compound & symmetry & case & method & result & measured \\
\hline
CaGaAlS$_{4}$ & #63 & - & B1WC & theoretical widest DOS gap near the Fermi level E$_{F}$ 2.700 eV; theoretical HOMO-LUMO gap 2.700 eV & - \\
Ga5PAs4 & Imm2 & (100) surface, 7.9 Å film & PBEsol+D3(BJ) & CBM depth below vacuum 3.9 eV & - \\
KZnSb & #187 & - & r²SCAN & average volume per atom 32 A^3/atom & KZnSb (P63/mmc): volume 31.24 Å³/atom (diffraction) \\
La$_{3}$Ru$_{2}$Cu$_{4}$ & #12 & (010) facet, 4.2 Å thick film & PET-MAD-S 1.6 (machine-learned potential) & specific surface energy 1.0 J/m^2 & - \\
Pt4Ag & R-3m & - & GGA-PBEsol & average volume per atom 15 A^3/atom & - \\
Ag$_{2}$HgGeS$_{2}$Te$_{2}$ & #42 & Br$_\text{Te}$ center, 1 out of 8 & MACE-MPA-0 (machine-learned potential) & ΔE$_{sub}$ -0.5 eV & - \\
Ge5C3 & I-42m & - & r²SCAN & stiffness matrix element C33 247.1 GPa; stiffness matrix element C44 142.1 GPa; Poisson's ratio (Hill) 0.178; Vickers hardness predicted by an empirical model 17.32 GPa; polycrystalline longitudinal elastic wave velocity v$_{l}$ 7.099 km/s; transverse acoustic velocity v$_{T}$ in polycrystalline form 4.444 km/s & - \\
CaRh$_{2}$GaGe & #107 & neutral Rh$_\text{Ge}$ center, 25 atoms per supercell & r²SCAN & average DOS within approximately ±0.4 eV of the Fermi level 0.436 states/eV per atom & - \\